First-principles data

DFT-PBE gives CsReS4 (I4_1/amd) (remark: doubtful) a direction-averaged optical dielectric constant of 4.379 and a mean long-wavelength refractive index of 2.093.

Experimentally, ScN (Fm-3m) has an electronic permittivity of 8.3 (film, spectroscopic ellipsometry) and a refractive index of 2.46. DFT-PBEsol predicts that zinc-blende ScN (F-43m) has a direction-averaged optical dielectric constant of 6.723, a mean long-wavelength refractive index of 2.593 and a birefringence n∥ − n⊥ relative to the optic axis of 0.000.

When unstrained ZrO2 (phase not stated) is measured, the electronic permittivity is 4.8 (from refractive index squared), the refractive index is 2.16 (at 589.3 nm, average over directions) and the size of the birefringence is 0.07. DFT-PBE predicts that anatase-type zirconium(IV) oxide (uniaxial strain ε = -1.5% along [001]) has a direction-averaged optical dielectric constant of 4.424, a mean long-wavelength refractive index of 2.103 and a birefringence n∥ − n⊥ relative to the optic axis of -0.048.

As measured, unstrained AlN (P63mc) has an electronic permittivity of 4.6. DFT-PBEsol gives wurtzite AlN (P63mc) (+2% biaxial strain in the (0001) plane) a direction-averaged optical dielectric constant of 4.624.

DFT-PBE predicts that Cs2YAgF6 (Fm-3m) (+3% equibiaxial strain in (110)) has a direction-averaged optical dielectric constant of 2.411 and a mean long-wavelength refractive index of 1.553.

In experiments on unstrained HfO2 (phase not stated), the electronic permittivity is 4 (refractive index squared) and the refractive index is 1.95 (infrared). DFT-PBEsol predicts that HfO2 (hafnium(IV) oxide) (P4_2/nmc) (+1.5% equibiaxial strain in (001)) has a direction-averaged optical dielectric constant of 5.149, a mean long-wavelength refractive index of 2.269 and a birefringence n∥ − n⊥ relative to the optic axis of -0.140.

DFT-r2SCAN predicts that MgZnO2 (P3m1) has a direction-averaged optical dielectric constant of 3.470 and a mean long-wavelength refractive index of 1.863.

DFT (LDA) predicts that Pb2AlTaO6 (P4/mmm) (remark: doubtful) has a direction-averaged optical dielectric constant of 6.741.

r2SCAN+D4 gives SrMgH4 (Cmc2_1) a direction-averaged optical dielectric constant of 3.783 and a mean long-wavelength refractive index of 1.945.

DFT-PBE gives AgBiO2 (R-3m) ((0001) plane strained biaxially by +1.5%, remaining dimensions unchanged) a direction-averaged optical dielectric constant of 6.406, a mean long-wavelength refractive index of 2.531, a birefringence n∥ − n⊥ relative to the optic axis of -0.298 and a lowest optical phonon frequency at Γ (imaginary shown as negative) of -27.47 cm-1.

DFT (LDA) gives ScInAlN3 (P3m1) a direction-averaged optical dielectric constant of 8.263, a mean long-wavelength refractive index of 2.874 and a birefringence n∥ − n⊥ relative to the optic axis of -0.009.

PBE+D3(BJ) predicts that CdSnO2 (I4mm) (remark: doubtful) has a direction-averaged optical dielectric constant of 6.079 and a mean long-wavelength refractive index of 2.466.